crystal	space group	system	method	remark	result	lab value
orthorhombic FeTeMoO$_{6}$	P2$_{1}$2$_{1}$2	-	rVV10	not the ground state	largest on-site spin moment 3.438 Bohr magnetons	-
Pd2Au3In3	P-62m	-	PBEsol+SOC	-	N(E) within ~0.2 eV of E$_{F}$ 0.225 states/eV per atom	-
tetragonal SrCaFeGeO$_{6}$	P4$_{2}$/mmc	-	PBEsol+SOC	-	N(E) within ~0.4 eV of E$_{F}$ 0.282 states/eV per atom; largest on-site spin moment 2.984 Bohr magnetons; highest atom-resolved orbital moment m$_{L}$ in absolute value 0.026 Bohr magnetons; configurational energy (F$\bar{4}$3m ordering taken as zero) -10.84 meV atom⁻¹	-
orthorhombic molybdenum trioxide	-	biaxially strained by -0.8% in the (100) plane	r²SCAN+rVV10	-	average volume per atom 12.2 Å3/atom	unstrained MoO3 (Pnma): volume 12.68 Å³/atom (diffraction)
MnRh2SeO8	P2/m	-	OFR2	-	magnetization M 0.23 μB/atom	-
orthorhombic aluminum tetraoxycarbide	Cmc2$_{1}$	+0.5% strain applied along the [001] axis	LDA	-	electron effective mass 0.40 m₀	-
orthorhombic TiNb	Pmm2	-	AM05	-	N(E) within ~0.2 eV of E$_{F}$ 1.767 states/eV per atom	-
C18H14O2Se2	P-1	+3% biaxial strain in the (001) plane, other dimensions held	rVV10	-	strain energy 1.895 meV atom⁻¹; ⟨σ$_{∥}$⟩ (tension positive) 0.813 GPa	-
trigonal SrPtTeO$_{6}$	P312	-	LDA	-	harmonic mean of the directional hole effective masses 2.549 m₀	-
triclinic Mg$_{4}$CdHgS$_{6}$	P1	-	HSE06	-	computed lowest direct band-gap energy E$_{dir}$ 3.163 eV	-
tetragonal ordered RhIn$_{0.2}$Al$_{0.8}$	P4/mmm	-	LDA	-	average volume per atom 13.5 Å3/atom	-
tetragonal MnCo$_{2}$Ni	P4/mmm	-	PET-OMat-S (machine-learned potential)	without LO-TO splitting	ω$_{max}$(Γ) 280 1/cm	-
Hf2TaMn3	R-3m	-	PBEsol	-	lowest zone-center optical phonon frequency (negative if imaginary) 97.73 1/cm	-
orthorhombic WPt$_{6}$Ti$_{5}$	Cmmm	in the WRu$_{6}$Ti$_{5}$ lattice	vdW-DF2	-	N(E) within ~0.4 eV of E$_{F}$ 0.977 states/eV per atom	-
trigonal MoInO$_{4}$	P$\bar{3}$m1	-	PBEsol	-	computed lowest direct band-gap energy E$_{dir}$ 3.142 eV	-
C18H4Cl4As4S4	P-1	-1.5% uniaxial strain along [001]	r²SCAN+D4	-	strain energy 0.303 meV atom⁻¹; uniaxial stress σ (positive in tension) -0.404 GPa	-
rhombohedral YGaCl$_{6}$	R$\bar{3}$	-	r2SCAN	-	elastic constant C$_{33}$ 66.30 GPa; elastic constant C$_{44}$ 29.77 GPa; polycrystalline Poisson's ratio ν (Hill average) 0.216; polycrystalline longitudinal elastic wave velocity v$_{l}$ 4.237 km s⁻¹; v$_{t}$ (polycrystal) 2.549 km s⁻¹; Debye temperature (elastic) 289.3 K	-
tetragonal BaLa$_{2}$PdO$_{5}$	P4/mbm	-	r2SCAN	-	ΔH$_{f}$ -2.96 eV/atom	-
Nb4Mo3Ir2	P-3m1	-	PET-OMat-S (machine-learned potential)	-	elastic constant C$_{44}$ 81.07 GPa; polycrystalline Poisson's ratio ν (Hill average) 0.346; polycrystalline longitudinal elastic wave velocity v$_{l}$ 5.363 km s⁻¹; v$_{t}$ (polycrystal) 2.604 km s⁻¹; Debye temperature (elastic) 341.7 K	-
ScAuGa	P-6m2	-	OFR2	-	ΔH$_{f}$ -0.78 eV/atom	-
tetragonal LaCu$_{6}$As$_{2}$	P4/mmm	-	r2SCAN	-	average volume per atom 15.5 Å3/atom	-
tetragonal Ag$_{3}$NbO$_{4}$	I$\bar{4}$2m	-	r2SCAN	-	electron effective mass 0.57 m₀	-
monoclinic Cu$_{2}$HfSSe$_{2}$	C2/m	-	PBEsol	-	ΔH$_{f}$ -0.80 eV/atom	-
monoclinic Ag$_{3}$Au$_{3}$In$_{2}$	C2	biaxially strained by +3% in the (001) plane	PBEsol	doubtful	strain energy 8.537 meV atom⁻¹	-